DFT results

* orthorhombic NbMnP in Pnma, ε_[010] = -3%, uniaxial: DFT-PBE magnetic moment per atom 0.4 Bohr magnetons per atom
* CrNbS4, free-standing 2D crystal: DFT-PBE magnetic moment per atom 0.0 Bohr magnetons per atom
* rhombohedral Cs4CdMn3F12 in R-3m: DFT-r2SCAN magnetic moment per atom 0.2 Bohr magnetons per atom
* beta-Co: DFT-r2SCAN magnetic moment per atom 1.8 Bohr magnetons per atom; vs observed: saturation moment per atom = 1.7 μB (close-packed cubic)
* monoclinic Ba5Ni4NO13 in Pm: DFT-r2SCAN magnetic moment per atom 0.2 Bohr magnetons per atom
* Fe3PdNi2 in C2/m: DFT (LDA) magnetic moment per atom 1.5 Bohr magnetons per atom
* rhombohedral NaCrSe2 in R-3m, under biaxial strain of +3% in the (0001) plane, other dimensions fixed: mBJ magnetic moment per atom 0.8 Bohr magnetons per atom; vs observed: unstrained NaCrSe2 (R-3m): saturation moment per atom = 0.75 μB (single crystal, in a saturating field, 2 K, SQUID magnetometry)
* CsCl-type CoSi in Pm-3m: revPBE magnetic moment per atom 0.3 Bohr magnetons per atom
* orthorhombic Cs2CrOF4 in Cmcm: DFT-r2SCAN magnetic moment per atom 0.2 Bohr magnetons per atom
* tetragonal BaSr2Ru3O9 in P4/mmm: DFT-PBEsol magnetic moment per atom 0.4 Bohr magnetons per atom
* tetragonal Fe2Ni in I4/mmm: DFT-PBE magnetic moment per atom 1.9 Bohr magnetons per atom
* trigonal AgNi in P3m1, cell parameters taken from AgCu: vdW-DF-cx magnetic moment per atom 0.3 Bohr magnetons per atom
* tetragonal PaCl4 in I41/amd, cell parameters taken from PaBr4: DFT-PBEsol magnetic moment per atom 0.2 Bohr magnetons per atom
* trigonal V2Sn2S7Se in P3m1: PBE+D3(BJ) magnetic moment per atom 0.2 Bohr magnetons per atom
* tetragonal PbCaRu2O6 in I-42m: DFT-PBE magnetic moment per atom 0.3 Bohr magnetons per atom
* B2 BeCo: DFT-r2SCAN magnetic moment per atom 0.2 Bohr magnetons per atom
* orthorhombic Sn11VO24 in Pmm2: DFT-PBE magnetic moment per atom 0.0 Bohr magnetons per atom
* monoclinic MnFe4Pt2Ni3 in Pm, ε_[010] = -1%, uniaxial: DFT-PBE magnetic moment per atom 1.7 Bohr magnetons per atom
* trigonal HfVPtSe6 in P3m1: PBE+D3(BJ) magnetic moment per atom 0.1 Bohr magnetons per atom
* cubic MnSe2 in Pa-3: HSE03 (remark: not the ground state) magnetic moment per atom 0.3 Bohr magnetons per atom; vs observed: MnSe2 (P-3m1): saturation moment per atom = 1.3 μB (monolayer, film, approximate, MBE-grown on GaSe-seeded GaAs)
* tetragonal FeRu in P4/nmm: DFT-PBEsol magnetic moment per atom 1.1 Bohr magnetons per atom
* tetragonal KMnP in P4/nmm, ε_biax = +3% in the (001) plane: LAK (remark: not the ground state) magnetic moment per atom 1.1 Bohr magnetons per atom
* CoIr2 in P-3m1: DFT-r2SCAN magnetic moment per atom 0.6 Bohr magnetons per atom
* VCuCl2F in C2/m, at 6 GPa: DFT-HSE06 magnetic moment per atom 0.0 Bohr magnetons per atom